## HfGeO4 (I41/a), (001) surface, 7.9 Å film
DFT-PBE results
electron affinity: 4.03 eV

## Li₂CdSiO₄ (C2/m), neutral Li vacancy (V(Li)), 24-atom supercell, -2.4% in-plane biaxial strain, (001)-oriented in the ordered crystal's frame
DFT-PBEsol results
mean outward shift of the defect site's first shell of neighbours: 0.042 Å
largest shift of a host atom: 0.229 Å

## SiC₃ (R3m), neutral C vacancy (V(C)) (next to 4 C), biaxially strained by -0.75% in the (0001) plane ({111} in cubic notation), cell of 28 atoms, silicon-rich conditions
DFT-PBEsol results
formation energy: 4.79 eV

## tetragonal WO₃ (P4/nmm), neutral O vacancy (V(O)) (next to 1 W), cell size N_atoms = 32
DFT-PBE results
largest shift of a host atom: 0.400 Å

## GeCr₂SiSe₆, nanosheet
DFT-PBE results
largest spin moment on one atom: 2.863 μB

## TiOBr (Pmmn), sheet, 1 layer
rev-vdW-DF2 results
remark: doubtful
cleavage energy: 0.22 J/m2

## Cu₅Ag₃ intermetallic (I4/mmm)
WC results
density of states within about 0.4 eV of the Fermi level: 0.298 states/eV per atom
shear modulus (Hill average): 49.92 GPa
Young's modulus (Hill average): 134.4 GPa
highest zone-centre vibration of the computed cell: 259.1 cm⁻¹
Poisson's ratio (Hill average): 0.346
longitudinal speed of sound in a polycrystal: 4.652 km/s

## LiVOS (R3m), (11-20) surface, 7.4 Å film
DFT-PBEsol results
remark: doubtful: the cells may differ in a second way, such as a distortion that only some of them made, so their differences needn't come from the stated change
electron affinity: 3.81 eV

## TaNbCN (Pmm2), neutral N vacancy (V(N)), 32-site supercell, all Δμ = 0 relative to the elemental phases
PET-OMat-S (machine-learned potential) results
formation energy: 4.07 eV

## scandium aluminum oxide (ScAlO₃) (R3c)
SevenNet-l3i5 (machine-learned potential) results
volume: 10.0 Å³/atom
experiment: ScAlO3 (Pnma): volume 9.30 Å³/atom (283 K, diffraction)

## tin antimonide (SnSb) (P4/mmm), (110) surface, t_film = 8.7 Å
DFT-PBE results
surface energy: 0.39 J/m2

## cadmium iodide (CdI₂) (R3̄m), nanosheet, 2 layers thick
PBE+D3 results
electron affinity: 3.88 eV

## lead tin oxide (Pb₃SnO₄) (Pmm2)
DFT-PBE results
remark: doubtful: it includes the strain energy of another functional's geometry
formation energy: -1.15 eV/atom

## Pt3TeS3Se2 (Cm), Fe substituting for Pt (next to 3 S, 1 Se and 2 Te), 1 in 9
DFT-r2SCAN results
density of states within about 0.4 eV of the Fermi level: 0.215 states/eV per atom
spin polarisation near the Fermi level: -21.02 %
net spin moment of the cell: 1.026 μB
largest spin moment on one atom: 1.211 μB

## RuIrZnSn intermetallic (P4mm)
DFT-PBE results
density of states within about 0.2 eV of the Fermi level: 0.363 states/eV per atom
mean Fermi velocity: 5.865 10⁵ m/s

## TiNbC2 (R-3m)
revPBE results
density of states within about 0.4 eV of the Fermi level: 0.320 states/eV per atom

## TiNbCN (P4/mmm), (110) surface, t_film = 6.6 Å
DFT-PBEsol results
density of states within about 0.2 eV of the Fermi level: 0.406 states/eV per atom

## tin sulfide (SnS₂) (Pa3̄), (110) surface, t_film = 6.8 Å
optB88-vdW results
surface energy: 0.11 J/m2

## wurtzite ZnS
DFT-PBE results
volume: 20.3 Å³/atom
experiment: volume 19.81 Å³/atom (diffraction)

## rock-salt BaS, (110) surface, t_film = 6.8 Å
PBE0@PBE results
ionization energy: 4.50 eV
experiment: BaS (cubic, Fm-3m): ionisation energy 4.9 eV (298 K, photoelectric threshold)

## ZrTiCl8 (P2)
PBE+D3(BJ) results
density: 2.681 g/cm³
mean distance to the nearest neighbour: 2.326 Å
lattice constant a: 6.061 Å
lattice constant b: 7.317 Å
lattice constant c: 6.206 Å
β of the conventional cell: 107.9 °

## AuGaAl, (110) film, about 11 Å thick
WC results
density of states within about 0.2 eV of the Fermi level: 0.310 states/eV per atom

## Ge₃Si₇ (R3m), neutral interstitial Cu (Cuᵢ), cell size N_atoms = 30
GFN1-xTB (tight binding) results
calculated widest gap near the Fermi level: 0.251 eV
calculated gap between filled and empty levels: 0.000 eV
experiment: Si0.7Ge0.3 (alloy, amorphous): optical gap 1.5 eV (film, hydrogenated (a-SiGe:H), Tauc plot)

## Si₆Sn₅Ge (P31m)
DFT-PBE results
transverse speed of sound in a polycrystal: 2.988 km/s
elastic Debye temperature: 328.0 K

## osbornite (TiN)
revPBE results
density of states within about 0.2 eV of the Fermi level: 0.427 states/eV per atom
mean Fermi velocity: 6.984 10⁵ m/s

## magnesium zinc telluride (MgZn₃Te₄) (Pmm2), Sb on the Zn site (Sb(Zn)) (site 2 of 2), 1/12 substitution
DFT-PBEsol results
substitution energy: 2.61 eV

## tin tungsten oxide (SnWO₅) (Cm)
DFT-PBEsol results
volume: 12.7 Å³/atom

## Bi2Sb2S3Te3, Pb substituting for Sb (site 1 of 2) in a sheet, 1 in 4
PW91 results
remark: doubtful: it includes the strain energy of another functional's geometry
substitution energy: 0.04 eV

## sodium yttrium sulfide (NaYS₂) (R3̄m), Mg on the Y site (Mg(Y)), 1/7 substitution
DFT-PBE results
calculated widest gap near the Fermi level: 2.432 eV
calculated gap between filled and empty levels: 0.000 eV
experiment: NaYS2 (R-3m): optical gap 4.01 eV (at room temperature, from photoluminescence excitation spectra, on an Eu-doped single crystal)

## γ-InSe (R3m), nanosheet, 2 layers thick
rev-vdW-DF2 results
hole mass (harmonic mean over directions): 1.831 m_e

## HfSnSiGeO₈ (Cmm2)
DFT-PBEsol results
transverse speed of sound in a polycrystal: 4.161 km/s
elastic Debye temperature: 631.6 K
hole mass (harmonic mean over directions): 1.587 m_e

## In₅P₄As (R3m), (112̄0) surface, t_film = 8.5 Å
DFT-PBEsol results
remark: doubtful: it includes the strain energy of another functional's geometry
surface energy: 0.62 J/m2